Calculated properties

Compound & Space group & Case & Method & Remark & Result & experiment \\
\hline
NbIr3 & Pm-3m & on the lattice of ZrIr3 & MACE-MPA-0 (machine-learned potential) & - & bulk modulus 278 GPa & - \\
InGaAlP$_{3}$ & Imm2 & (001) plane strained biaxially by +1.5% & DFT-PBE & - & lattice constant a 4.050 Å; lattice constant b 4.056 Å; lattice constant c 16.75 Å; density 3.674 g/cm³; mean distance to the nearest neighbour 2.435 Å; shortest distance from Al to its first shell of neighbours 2.405 Å & - \\
SnSiO$_{4}$ & P321 & - & DFT-PBEsol & - & formation energy -2.08 eV/atom & - \\
PbZnS$_{2}$ & R3m & - & MACE-MPA-0 (machine-learned potential) & - & formation energy -0.52 eV/atom & - \\
rutile WO$_{2}$ & P4$_{2}$/mnm & - & DFT-r2SCAN & - & density of states within about 0.2 eV of the Fermi level 0.283 states/eV per atom & - \\
Li$_{7}$TaO$_{6}$ & R3 & - & DFT-r2SCAN & doubtful & mean electron effective mass 2.67 m_e & - \\
ReMn$_{5}$Pt$_{2}$ & Amm2 & - & MACE-MPA-0 (machine-learned potential) & - & formation energy -0.16 eV/atom & - \\
AuHg$_{3}$ & Pm$\bar{3}$n & - & r2SCAN+SOC & - & volume 21.5 Å³/atom & - \\
Al$_{2}$AsSb & P3m1 & (0001) plane strained biaxially by -2% & HSE06@PBE & - & theoretical band gap 1.06 eV & - \\
YInN$_{2}$ & P$\bar{3}$m1 & keeping the YScN$_{2}$ lattice & DFT-HSE06 & - & theoretical smallest direct gap 1.913 eV & - \\
ZrCuSi$_{2}$ & P4/nmm & (001) plane strained biaxially by -1% & DFT-PBE & - & density of states within about 0.2 eV of the Fermi level 0.402 states/eV per atom; energy relative to the unstrained cell 2.338 meV/atom; mean in-plane stress, positive in tension -2.368 GPa & - \\
Sc$_{5}$In$_{2}$N$_{7}$ & R$\bar{3}$m & (0001) plane strained biaxially by +2.25% & DFT-r2SCAN & - & mean electron effective mass 0.56 m_e & - \\
Mn$_{2}$Fe$_{2}$Co$_{10}$NiPd & I4/mmm & (001) plane strained biaxially by -2% & MACE-MPA-0 (machine-learned potential) & - & energy relative to the unstrained cell 4.042 meV/atom; mean in-plane stress, positive in tension -2.931 GPa & - \\
Ti2Te2P & - & sheet & DFT (LDA) & - & density of states within about 0.2 eV of the Fermi level 0.469 states/eV per atom & - \\
10H-ZnS & P6$_{3}$mc & (10$\bar{1}$0) plane strained biaxially by +1.6% & PET-MAD-S 1.6 (machine-learned potential) & - & energy relative to the unstrained cell 4.274 meV/atom; mean in-plane stress, positive in tension 2.127 GPa & - \\
Ti$_{5}$VC$_{4}$ & P$\bar{3}$m1 & - & DFT-PBE & - & density of states within about 0.2 eV of the Fermi level 0.420 states/eV per atom & - \\
AlInN$_{2}$ & Cm & - & PET-OMat-S (machine-learned potential) & - & volume 10.8 Å³/atom & - \\
Rb4PdPtC4 & C2/m & +3% shear strain between [010] and [100] & CHGNet 0.3.0 (machine-learned potential) & - & energy relative to the unstrained cell 0.495 meV/atom; shear stress 0.199 GPa & - \\
TlLuS2 & R-3m & -1% uniaxial strain along [0001] & DFT-PBEsol & - & volume 23.9 Å³/atom & - \\
GeSi$_{3}$O$_{8}$ & C2 & +0.8% uniaxial strain parallel to [010] & DFT-r2SCAN & - & longest distance from O to its first shell of neighbours 1.739 Å; mean transverse strain -0.023 % & - \\
GeSiO4 & Immm & - & DFT (LDA) & doubtful: it includes the strain energy of another functional's geometry & formation energy -2.52 eV/atom & - \\
BaCuPbO$_{4}$ & I4mm & keeping the SrCuPbO$_{4}$ lattice & DFT-PBEsol & - & density of states within about 0.2 eV of the Fermi level 0.329 states/eV per atom & - \\
HfZrS4 & I-4m2 & - & HSE06@PBE & - & theoretical smallest direct gap 1.676 eV & - \\
InGaScAlO$_{6}$ & Cm & 2.5 GPa & DFT-HSE06 & - & theoretical band gap 4.37 eV & - \\
GaAlS$_{3}$ & R$\bar{3}$ & - & DFT-PBEsol & - & elastic constant C13 55.87 GPa; elastic constant C33 169.9 GPa; elastic constant C44 31.84 GPa; Poisson's ratio (Hill average) 0.318; longitudinal speed of sound in a polycrystal 6.459 km/s; transverse speed of sound in a polycrystal 3.334 km/s & - \\
A-site-ordered perovskite BaLaCo$_{2}$O$_{6}$ & - & +1.5% shear, axes [001] and [110] & DFT-PBE & doubtful & net magnetic moment 0.44 μB/atom & unstrained Ba0.5La0.5CoO3 (P4/mmm): saturation moment per atom = 0.4 μB (5 K, SQUID magnetometry) \\
InGa$_{3}$N$_{4}$ & P3m1 & - & RPBE & doubtful: it includes the strain energy of another functional's geometry & formation energy -0.10 eV/atom & - \\
K$_{2}$Al$_{2}$SO$_{3}$ & R$\bar{3}$m & - & DFT-PBE & - & formation energy -2.14 eV/atom & - \\
GeCSn$_{6}$ & Cm & - & PET-OMat-S (machine-learned potential) & - & bulk modulus 42 GPa & - \\
Nb$_{2}$O$_{5}$ & Pmm2 & - & HSE06@PBE & - & theoretical band gap 3.32 eV & Nb2O5 (phase not stated): band gap = 3.49 eV (approximate) \\
GeBiSbTe4 & C2/m & biaxial ε_∥ = -2%, (001) plane & DFT-r2SCAN & doubtful: the average over energy may be far from the value at the Fermi level itself, and can even change the other way & density of states within about 0.4 eV of the Fermi level 0.411 states/eV per atom & - \\
PtVGeSi & Pm & (001) plane strained biaxially by -1.5% & rev-vdW-DF2 & - & volume 15.2 Å³/atom & - \\